Simulation summary

HSE06@PBE gives the (110) surface of zinc-blende GaP (space group F-43m) (3.9 Å film) an ionization energy of 6.1 eV. When it is measured, the ionisation energy is 6.01 eV ((110) face).
DFT-r2SCAN gives the (11-20) trigonal MgCdTe2 surface (space group #156) (6.9 Å thick layer) an ionization energy of 5.9 eV.
HSE06@PBE predicts that the (100) orthorhombic CsO3Cl surface (space group #31) (6.6 Å thick layer) has an ionization energy of 7.4 eV.
PBE+D3(BJ) predicts that a nanosheet of rhombohedral InSbSe3 (space group #160) (layer count 2) (remark: doubtful) has an ionization energy of 4.9 eV.
PBEsol+D3(BJ) predicts that a nanosheet of monoclinic As4S3Se3 (space group #8) (1L) (remark: doubtful) has an ionization energy of 5.3 eV.
HSE03 predicts that a sheet of MoS2 has an ionization energy of 6.3 eV.
DFT-PBE predicts that the (110) orthorhombic HfReS2Te2 surface (space group #44) (10.5 Å thick layer) has an ionization energy of 4.6 eV.
DFT-PBE predicts that the (11-20) rhombohedral MgSnSSe surface (space group #160) (7.8 Å thick layer) has an ionization energy of 4.6 eV.